DFT results

rhombohedral SrTiO3(10-11) surface (#167), a half layer of SrO termination above O, from the bulk band edges | HSE06 hybrid DFT | ionization potential 7.0 eV [observed: SrTiO3 (cubic perovskite, Pm-3m): ionisation energy = 7.5 eV ((001) face, photoelectron spectroscopy)]